At the DFT (r2SCAN) level, Ir3In (Pm-3m) shows a cell length a of 3.961 Å, a ρ of 18.48 g/cm³ and a mean nearest-neighbour (NN) spacing of 2.801 Å.

According to DFT (r2SCAN), Pb2ZrSnO6 (Imm2) has a cell length a of 5.834 Å, a b-axis length of 8.248 Å, a c-axis length of 5.940 Å, a ρ of 8.370 g/cm³ and a mean nearest-neighbour (NN) spacing of 2.107 Å.

According to DFT (PBEsol), NbWMo3 (Fmm2) (+2% biaxial strain in the (001) plane) has a cell length a of 3.221 Å, a b-axis length of 4.561 Å, a c-axis length of 21.94 Å, a ρ of 11.63 g/cm³, a mean nearest-neighbour (NN) spacing of 2.704 Å and a minimum distance from Mo to its nearest neighbors of 2.686 Å.

At the DFT (PBEsol) level, CsGaOSe (Pmm2, No. 25) (under 1 GPa) shows a cell length a of 3.386 Å, a b-axis length of 3.984 Å, a c-axis length of 7.233 Å, a ρ of 5.064 g/cm³, a mean nearest-neighbour (NN) spacing of 2.275 Å and a minimum distance from Se to its nearest neighbors of 2.413 Å.

According to DFT (PBE), PdSe2 (Pa-3, No. 205) ((111) plane strained biaxially by -1%) has a cell length a of 6.253 Å, a ρ of 7.183 g/cm³, a mean nearest-neighbour (NN) spacing of 2.492 Å, a minimum distance from Se to its nearest neighbors of 2.428 Å, a maximum first-shell Se–neighbour separation r_max of 2.635 Å and a lattice strain perpendicular to the (111) planes of 1.164 %. Experimentally, unstrained PdSe2 (distorted pyrite-type orthorhombic, Pbca) has a density of 6.77 g/cm³.

At the PBE+D3(BJ) level, WNbS4 (C2/m) (at 3 GPa) shows a cell length a of 23.87 Å, a b-axis length of 3.202 Å, a c-axis length of 5.557 Å, a ρ of 6.514 g/cm³, a mean nearest-neighbour (NN) spacing of 2.408 Å and an average nearest-neighbor distance at the 6-coordinate Nb site of 2.440 Å.

According to DFT (r2SCAN), WTiO4 (Cmmm, No. 65) ((010) plane strained biaxially by +1%) has a cell length a of 6.687 Å, a b-axis length of 6.824 Å, a c-axis length of 2.883 Å, a ρ of 7.465 g/cm³, a mean nearest-neighbour (NN) spacing of 1.982 Å and a minimum distance from O to its nearest neighbors of 1.970 Å.

At the PBE+D3(BJ) level, InSbTe3 (R3m, No. 160) ([11-20] axis strained uniaxially by +1%) shows a cell length a of 4.280 Å, a c-axis length of 29.01 Å, a ρ of 6.662 g/cm³, a mean nearest-neighbour (NN) spacing of 2.981 Å, a minimum distance from In to its nearest neighbors of 2.912 Å and a maximum first-shell In–neighbour separation r_max of 3.120 Å.

At the DFT (r2SCAN) level, Th2P2SeS (P21/m) shows a cell length a of 8.132 Å, a b-axis length of 4.035 Å, a c-axis length of 8.270 Å, a ρ of 7.797 g/cm³, a mean nearest-neighbour (NN) spacing of 2.859 Å and a conventional-cell β of 90.49 deg.

According to DFT (r2SCAN), rock-salt PbSe has a cell length a of 6.179 Å, a ρ of 8.059 g/cm³ and a mean nearest-neighbour (NN) spacing of 3.089 Å. Experiment gives it a = 6.12 Å (cubic, 298 K) and a density of 8.1 g/cm³ (300 K).

At the DFT (PBEsol) level, zinc-blende ZnO ([111] axis strained uniaxially by +3%) shows a cell length a of 4.577 Å, a ρ of 5.642 g/cm³, a mean nearest-neighbour (NN) spacing of 1.981 Å, a minimum distance from Zn to its nearest neighbors of 1.981 Å, a maximum first-shell Zn–neighbour separation r_max of 1.986 Å and a mean ε_trans of -0.908 %. Experimentally, unstrained ZnO (hexagonal (6mm), P63mc) has a density of 5.68 g/cm³ (single crystal). Experimentally, unstrained ZnO (zinc-blende, F-43m) has a = 4.47 Å.

According to DFT (PBEsol), antifluorite Mg2Pb has a cell length a of 6.831 Å, a ρ of 5.330 g/cm³ and a mean nearest-neighbour (NN) spacing of 2.958 Å. Measurements on it find a = 6.836 Å (diffraction) and a density of 5.1 g/cm³ (antifluorite).

According to DFT (PBE), GeSi4C4Sn (Imm2, No. 44) has a cell length a of 3.128 Å, a b-axis length of 18.01 Å, a c-axis length of 4.648 Å, a ρ of 4.460 g/cm³, a mean nearest-neighbour (NN) spacing of 1.991 Å and a minimum distance from Si to its nearest neighbors of 1.878 Å.

According to DFT (PBE), In (Pm-3m, No. 221) has a cell length a of 3.098 Å.

According to DFT-LDA, MoNb3O8 (Cm, No. 8) (under 6 GPa) has a cell length a of 12.10 Å, a b-axis length of 3.925 Å, a c-axis length of 6.529 Å, a ρ of 5.742 g/cm³, a mean nearest-neighbour (NN) spacing of 1.904 Å and an avg. 1NN shell distance (Nb site) of 1.957 Å.

According to DFT (PBEsol), SnSi2Ge3 (Imm2, No. 44) has a cell length a of 4.044 Å, a b-axis length of 12.12 Å, a c-axis length of 5.726 Å, a ρ of 4.649 g/cm³, a mean nearest-neighbour (NN) spacing of 2.430 Å and a minimum distance from Sn to its nearest neighbors of 2.595 Å.